Simulation summary

[PBEsol] NiAs-type TiTe (space group P6₃/mmc, no. 194): density = 7.146 g/cm³, mean distance to the nearest neighbour = 2.758 Å, lattice constant a = 3.610 Å, lattice constant c = 7.226 Å, mean distance from the Te site to its 6 nearest neighbours = 2.758 Å; vs measured: a = 3.834, c = 6.39 Å (NiAs type, 298 K)
[rev-vdW-DF2] BN (space group Fmm2), -1.2% biaxial strain in the (010) plane: lattice constant a = 2.482 Å, lattice constant b = 6.550 Å, lattice constant c = 4.292 Å, density = 2.362 g/cm³, mean distance to the nearest neighbour = 1.432 Å, shortest distance from N to its first shell of neighbours = 1.432 Å; vs measured: unstrained BN (phase not stated): density = 2.27 g/cm³ (theoretical density)
[MS2] Ni2Ga (space group P63/mmc) (remark: doubtful): density of states within about 0.2 eV of the Fermi level = 0.516 states/eV per atom
[r²SCAN] VAl (space group P-6m2, no. 187), +4.5% biaxial strain in the (0001) plane: density of states within about 0.2 eV of the Fermi level = 0.622 states/eV per atom, mean Fermi velocity = 3.898 10⁵ m/s
[EAM (force field)] B2 NiAl (space group Pm-3m, no. 221), -2% uniaxial strain along [111]: volume = 11 Å³ per atom; vs measured: unstrained NiAl (Pm-3m): volume = 11.96 Å³/atom (diffraction)
[PET-MAD-S 1.6 (machine-learned potential)] InGa₄AlSb₆ (space group P3m1, no. 156): formation energy = -0.2 eV per atom
[r²SCAN] YScAlN₃ (space group Amm2, no. 38), at 8 GPa: lattice constant a = 4.482 Å, lattice constant b = 4.510 Å, lattice constant c = 13.66 Å, density = 4.880 g/cm³, mean distance to the nearest neighbour = 2.118 Å, shortest distance from Al to its first shell of neighbours = 1.910 Å
[rigid-ion Morse (force field)] cubic BaSnO3 (space group Pm-3m), started as Pm-3m: shear modulus (Hill average) = 92.23 GPa, Young's modulus (Hill average) = 230.7 GPa, elastic constant C11 = 267.3 GPa, elastic constant C12 = 97.52 GPa, elastic constant C44 = 97.49 GPa, Poisson's ratio (Hill average) = 0.251; vs measured: shear modulus = 99.9 GPa (polycrystal, 95% dense, ultrasonic pulse-echo), Young's modulus = 244 GPa (ceramic, 298 K, 95% dense), Poisson's ratio = 0.22 (ceramic, 298 K, 95% dense, derived from measured E and G)
[PBE+D3(BJ)] BiSbSe₃ (space group Cm, no. 8): density = 7.062 g/cm³, mean distance to the nearest neighbour = 2.724 Å, lattice constant a = 14.64 Å, lattice constant b = 3.999 Å, lattice constant c = 9.138 Å, β of the conventional cell = 93.92 °
[LDA] ordered Ge₀.₁₂₅Si₀.₈₇₅ (space group Pm, no. 6): lowest optical phonon at the zone centre (negative if imaginary) = 82.81 cm⁻¹
[EAM (force field)] antifluorite Mg₂Pb, at 4.5 GPa: volume = 27 Å³ per atom; vs measured: Mg2Pb (Fm-3m) at ambient pressure: volume = 26.38 Å³/atom (293 K, diffraction)
[PBE] L10 PtZn, -0.5% biaxial strain in the (001) plane (remark: without LO-TO splitting): highest zone-center phonon = 193 cm⁻¹
[PBE+D3(BJ)] Pt₃SSe₅ (space group P3m1, no. 156), +1% biaxial strain in the (0001) plane: strain normal to the (0001) plane = -1.403 %
[PBEsol] TlAsO₄ (space group I-4, no. 82) (remark: doubtful: the cell is unstable against strain in DFT): elastic constant C11 = -1.78 GPa, elastic constant C12 = 50.38 GPa, elastic constant C13 = 10.77 GPa, elastic constant C33 = 9.11 GPa, elastic constant C44 = 6.85 GPa
[PBEsol] Ga₂Te₅ (space group I4/m, no. 87): formation energy = -0.2 eV per atom
[PET-OMat-S (machine-learned potential)] MgCo₆Si₆ (space group P6/mmm, no. 191): lowest optical phonon at the zone centre (negative if imaginary) = -107.3 cm⁻¹
[GFN1-xTB (tight binding)] ordered CoGe₀.₂₅Si₀.₇₅ (space group R3, no. 146), +1% biaxial strain in the (0001) plane, other dimensions held: energy relative to the unstrained cell = 2.988 meV/atom, mean in-plane stress, positive in tension = 3.956 GPa
[PBE+D3(BJ)] InGaSSe (space group P3m1, no. 156): volume = 25 Å³ per atom
[r²SCAN] AlCu (space group P-6m2), on the lattice of CoCu: density of states within about 0.2 eV of the Fermi level = 0.189 states/eV per atom, mean Fermi velocity = 9.610 10⁵ m/s
[GFN1-xTB (tight binding)] NbW₂MoSe₈ (space group Pmm2, no. 25): volume = 19 Å³ per atom
[HSE06@PBE] ordered Mg₀.₇₅Zn₀.₂₅O (space group Cm, no. 8): calculated smallest direct gap = 4.208 eV
[SevenNet-l3i5 (machine-learned potential)] Mg₆ZnO₇ (space group C2/m, no. 12): formation energy = -2.5 eV per atom
[MACE-MPA-0 (machine-learned potential)] NbOS (space group Pmn2₁, no. 31): lowest optical phonon at the zone centre (negative if imaginary) = -90.16 cm⁻¹
[LDA] Ga₄PAsSb₂ (space group P1, no. 1), Cm order with 46% unlike pairs: volume = 24 Å³ per atom
[PBEsol] VMoN2 (space group P-3m1): volume = 9 Å³ per atom
[PBEsol] CuGaSiO₄ (space group I2₁2₁2₁, no. 24), at 3 GPa: volume = 11 Å³ per atom
[optB86b-vdW] PbSn2SSe2 (space group P-3m1), -3.6% biaxial strain in the (11-20) plane: volume = 26 Å³ per atom
[r²SCAN] cubic perovskite PbTiO₃: lowest optical phonon at the zone centre (negative if imaginary) = -170.4 cm⁻¹, mean electronic relative permittivity = 7.586, long-wavelength refractive index (mean over directions) = 2.754, birefringence (extraordinary less ordinary index) = 0.000; vs measured: PbTiO3 (P4mm): electronic permittivity = 7 (300 K), refractive index = 2.6977 (at 589 nm)
[PBE] TiVGeSi₃ (space group C2, no. 5), +1.6% uniaxial strain along [001], other dimensions held: density of states within about 0.2 eV of the Fermi level = 0.354 states/eV per atom, energy relative to the unstrained cell = 3.833 meV/atom, uniaxial stress, positive in tension = 5.407 GPa
[vdW-DF-C09] InSb (space group P4/mmm, no. 123): volume = 29 Å³ per atom; vs measured: InSb (F-43m): volume = 33.98 Å³/atom (diffraction)
[r²SCAN] ThOs2Si2 (space group I4/mmm), +3% uniaxial strain along [001]: mean transverse strain = -0.757 %
[GFN1-xTB (tight binding)] Al3P2As (space group Imm2): bulk modulus = 69 GPa